Formula & Symmetry & experiment & Method & Average volume per atom [Å³/atom] \\
\hline
Y$_{2}$Tl$_{3}$O$_{2}$ & P4/nmm, No. 129 & - & r2SCAN+rVV10 & 21 \\
Y$_{3}$PbC & Pm$\bar{3}$m, No. 221 & - & DFT (r2SCAN) & 24 \\
RbKTe$_{2}$ & Pmc2$_{1}$, No. 26 & - & r2SCAN+rVV10 & 37 \\
K$_{2}$(NH$_{3}$)H$_{2}$ & Cm, No. 8 & - & rev-vdW-DF2 & 15 \\
La$_{2}$NBr & P6$_{3}$/mmc, No. 194 & - & DFT (r2SCAN) & 24 \\
ThAlGeSi & Cmcm & - & DFT (r2SCAN) & 20 \\
YNi$_{2}$Si$_{2}$ & I4/mmm, No. 139 & volume 14.97 Å³/atom (diffraction) & DFT (r2SCAN) & 15 \\
alpha-ZrNI & Pmmn & - & vdW-DF-cx & 24 \\